First-principles data

| Compound | Space group | Functional | V/N [A^3/atom] | experiment |
|---|---|---|---|---|
| In3Hf4Ta3O20 | P-1 | r2SCANh | 12.1 | - |
| A15 Nb3Pb | - | r2SCAN | 19.2 | volume 18.96 Å³/atom (diffraction) |
| OsPtBe2 | Fm-3m | PBE | 11.2 | - |
| defect chalcopyrite MgGa2Se4 | - | HSEsol | 24.9 | - |